DFT results

hawleyite (CdS) by PBEsol => G_VRH 17.50 GPa, Hill Young's modulus EH 47.94 GPa, C11 74.14 GPa, C12 54.88 GPa, C44 26.09 GPa [measured: CdS (P63mc): Young's modulus 41 GPa (polycrystal, 298 K); CdS (hexagonal, P63mc): shear modulus 15 GPa (polycrystal, 293 K)]
zinc-blende BP (F-43m), at 10 GPa by PBEsol => G_VRH 175.7 GPa, Hill Young's modulus EH 410.4 GPa, C11 390.3 GPa, C12 113.8 GPa, C44 206.3 GPa [measured: BP (F-43m) at ambient pressure: shear modulus 136 GPa, Young's modulus 362 GPa (polycrystal, nanoindentation), C11 315 GPa (293 K), C12 83 GPa (single crystal, picosecond interferometry at room temperature); BP (zincblende, F-43m) at ambient pressure: C44 160 GPa (298 K, Brillouin scattering)]
AlGaP2 (P-4m2, no. 115) by PET-OMAD-S (machine-learned potential) => G_VRH 43.54 GPa, Hill Young's modulus EH 110.7 GPa, C11 148.1 GPa, C12 32.47 GPa, C13 61.10 GPa, C33 120.2 GPa
YGaN2 (P3m1, no. 156) by PET-OMat-S (machine-learned potential) => G_VRH 32.63 GPa, Hill Young's modulus EH 89.81 GPa, C11 169.6 GPa, C12 92.17 GPa, C13 98.11 GPa, C33 171.9 GPa
TaTiAl6 (Cmmm) by PET-OMAD-S (machine-learned potential) => G_VRH 88.02 GPa, Hill Young's modulus EH 209.7 GPa, maximum phonon frequency at Γ (simulation cell) 370.7 1/cm, energy of mixing ΔE_mix (reference states: TiAl3 and TaAl3, both in space group I4/mmm) -5.207 meV/atom, Poisson's ratio from the Hill-averaged bulk and shear moduli 0.191, vL (polycrystal) 6.654 km/s
YRu2Si2 (I4/mmm, no. 139) by PET-OMAD-S (machine-learned potential) => G_VRH 72.28 GPa, Hill Young's modulus EH 186.4 GPa, C11 258.5 GPa, C12 96.65 GPa, C13 107.2 GPa, C33 198.1 GPa
Ta2NbN3 (R32, no. 155) by PBEsol => G_VRH 246.2 GPa, Hill Young's modulus EH 600.1 GPa, C11 647.7 GPa, C12 221.8 GPa, C13 156.2 GPa, C33 845.5 GPa
Li8SeS3 (Pm-3m, no. 221) by PET-OMat-S (machine-learned potential) => G_VRH 29.80 GPa, Hill Young's modulus EH 70.86 GPa, maximum phonon frequency at Γ (simulation cell) 489.8 1/cm, energy of mixing ΔE_mix (reference states: Li2S and Li2Se, both in space group Fm-3m) 5.291 meV/atom, Poisson's ratio from the Hill-averaged bulk and shear moduli 0.189, vL (polycrystal) 6.250 km/s
Ta2VMoC2 (P3m1, no. 156) by MACE-MPA-0 (machine-learned potential) => G_VRH 117.4 GPa, Hill Young's modulus EH 309.4 GPa, C11 492.1 GPa, C12 180.0 GPa, C13 181.0 GPa, C33 477.0 GPa
WHfSi (I4mm) by MACE-MPA-0 (machine-learned potential) => G_VRH 61.07 GPa, Hill Young's modulus EH 164.0 GPa, C11 279.1 GPa, C12 178.1 GPa, C13 138.3 GPa, C33 176.2 GPa
Al3BN2P2 (P-4m2, no. 115) by PBEsol => G_VRH 92.82 GPa, Hill Young's modulus EH 231.3 GPa, C11 302.1 GPa, C12 45.14 GPa, C13 115.3 GPa
fluorite-type ScH2 by PET-OMAD-S (machine-learned potential) => G_VRH 58.29 GPa, Hill Young's modulus EH 145.3 GPa, C11 154.6 GPa, C12 66.16 GPa, C44 70.17 GPa, Poisson's ratio from the Hill-averaged bulk and shear moduli 0.247